First-principles data

Within r2SCAN, ZnGa4P4S (R3m) ((11-20)-plane biaxial strain: +1.5%) (remark: without LO-TO splitting) is found to have a highest Γ-point phonon frequency of 374 cm⁻¹.

Within r2SCAN, CdZn2SeTe2 (P2) (remark: without LO-TO splitting) is found to have a highest Γ-point phonon frequency of 196 cm⁻¹.

Cd3HgS2Te2 (P3m1) was studied in LDA (remark: without LO-TO splitting), where its highest Γ-point phonon frequency equals 283 cm⁻¹.

In5As2Sb3 (R3m) was studied in BEEF-vdW (remark: without LO-TO splitting), where its highest Γ-point phonon frequency equals 192 cm⁻¹.

Within PET-MAD-S 1.6 (machine-learned potential), sodium hydrogen selenide (NaHSe) (Ama2) (remark: without LO-TO splitting) is found to have a highest Γ-point phonon frequency of 2374 cm⁻¹.

Mn2RhB2 (Cmmm) was studied in SevenNet-0 (machine-learned potential) (remark: doubtful: it relaxed to a cell whose proportions differ from the given one's by over 8%; without LO-TO splitting), where its highest Γ-point phonon frequency equals 600 cm⁻¹.

Within PBEsol, magnesium chromate (MgCrO4) (P2_1/c) (remark: without LO-TO splitting) is found to have a highest Γ-point phonon frequency of 1046 cm⁻¹.

germanium diphosphide (GeP2) (Pa-3) was studied in vdW-DF3-opt2 (remark: without LO-TO splitting), where its highest Γ-point phonon frequency equals 458 cm⁻¹.

silver orthotellurate (Ag6TeO6) (R-3) was studied in HSE06 (remark: doubtful: it relaxed to a cell whose proportions differ from the given one's by over 8%; without LO-TO splitting), where its highest Γ-point phonon frequency equals 663 cm⁻¹.

cubic potassium hexahydridosilicate was studied in r2SCAN (remark: without LO-TO splitting), where its highest Γ-point phonon frequency equals 1816 cm⁻¹. When it is measured, the highest zone-centre phonon is 1739 cm⁻¹ (powder, Raman).

Within PBEsol, CaScLi2Ga2 (P-3m1) (cell parameters taken from CaScCu2Ga2) (remark: without LO-TO splitting) is found to have a highest Γ-point phonon frequency of 483 cm⁻¹.

Within PET-OMat-S (machine-learned potential), Sn4SSe3 (R-3m) (cell parameters taken from Pb4SSe3) (remark: without LO-TO splitting) is found to have a highest Γ-point phonon frequency of 176 cm⁻¹.

Pb2Si (I-4m2) was studied in PBEsol (remark: without LO-TO splitting), where its highest Γ-point phonon frequency equals 284 cm⁻¹.

LiRhIn2 (Fm-3m) was studied in GAM (remark: without LO-TO splitting), where its highest Γ-point phonon frequency equals 368 cm⁻¹.

Within HSE06, Ti2GaN (R-3m) (at 20 GPa) (remark: without LO-TO splitting) is found to have a highest Γ-point phonon frequency of 687 cm⁻¹.

GaAl4N2P3 (I-4m2) was studied in PET-OMat-S (machine-learned potential) (remark: without LO-TO splitting), where its highest Γ-point phonon frequency equals 577 cm⁻¹.

La6InAgZn4 (I4/mmm) (-1.2% uniaxial strain along [001]) was studied in PET-OMat-S (machine-learned potential) (remark: without LO-TO splitting), where its highest Γ-point phonon frequency equals 129 cm⁻¹.

PbGe3O8 (Cmmm) was studied in PBEsol (remark: without LO-TO splitting), where its highest Γ-point phonon frequency equals 775 cm⁻¹.

Within r2SCAN, Hg4CdSe2Te3 (Imm2) ((010)-plane biaxial strain: -0.5%) (remark: without LO-TO splitting) is found to have a highest Γ-point phonon frequency of 171 cm⁻¹.

Within r2SCAN+D4, CuInSiS4 (I-4) ((001)-plane biaxial strain: +1%) (remark: without LO-TO splitting) is found to have a highest Γ-point phonon frequency of 527 cm⁻¹.

Within PBEsol, W2IrNi (Pmm2) (remark: without LO-TO splitting) is found to have a highest Γ-point phonon frequency of 230 cm⁻¹.

Sb3Se2 (R-3m) ((0001)-plane biaxial strain: -3.6%) was studied in r2SCAN (remark: without LO-TO splitting), where its highest Γ-point phonon frequency equals 208 cm⁻¹.

Bi4Se3O4 (Amm2) (-3.6% biaxial strain in the (010) plane, other dimensions held) was studied in r2SCAN (remark: without LO-TO splitting), where its highest Γ-point phonon frequency equals 440 cm⁻¹.

ZrGeO4 (I41/a) (+1.6% biaxial strain in the (100) plane) was studied in HSE06 (remark: without LO-TO splitting), where its highest Γ-point phonon frequency equals 795 cm⁻¹. In experiments on unstrained ZrGeO4 (I41/a), the highest zone-centre phonon is 802 cm⁻¹ (powder, Raman spectroscopy).

YTi2N3 (I4/mmm) was studied in PBEsol (remark: without LO-TO splitting), where its highest Γ-point phonon frequency equals 606 cm⁻¹.

Within r2SCAN, Ga2InAsSb2 (Imm2) (uniaxially strained by +4.5% along [001]) (remark: without LO-TO splitting) is found to have a highest Γ-point phonon frequency of 227 cm⁻¹.

TaNiGe2 (P4/mmm) was studied in PET-OMat-S (machine-learned potential) (remark: without LO-TO splitting), where its highest Γ-point phonon frequency equals 199 cm⁻¹.

Na2NiO2 (P-3m1) was studied in CHGNet 0.3.0 (machine-learned potential) (remark: doubtful: it relaxed to a cell whose proportions differ from the given one's by over 8%; without LO-TO splitting), where its highest Γ-point phonon frequency equals 576 cm⁻¹.

Cr4PdGaS8 (F-43m) was studied in PET-OMat-S (machine-learned potential) (remark: without LO-TO splitting), where its highest Γ-point phonon frequency equals 386 cm⁻¹.

Within r2SCAN, MgIn2SnAs4 (I-42m) ((001) biaxial strain, ε∥ = +1.5%, ε⊥ = 0) (remark: without LO-TO splitting) is found to have a highest Γ-point phonon frequency of 274 cm⁻¹.

Within PBEsol, YLiAu4 (R3m) (remark: without LO-TO splitting) is found to have a highest Γ-point phonon frequency of 474 cm⁻¹.

Within PET-MAD-S 1.6 (machine-learned potential), Cs2NaCdF6 (Fm-3m) ((001) biaxial strain, ε∥ = +3.6%, ε⊥ = 0) (remark: without LO-TO splitting) is found to have a highest Γ-point phonon frequency of 404 cm⁻¹.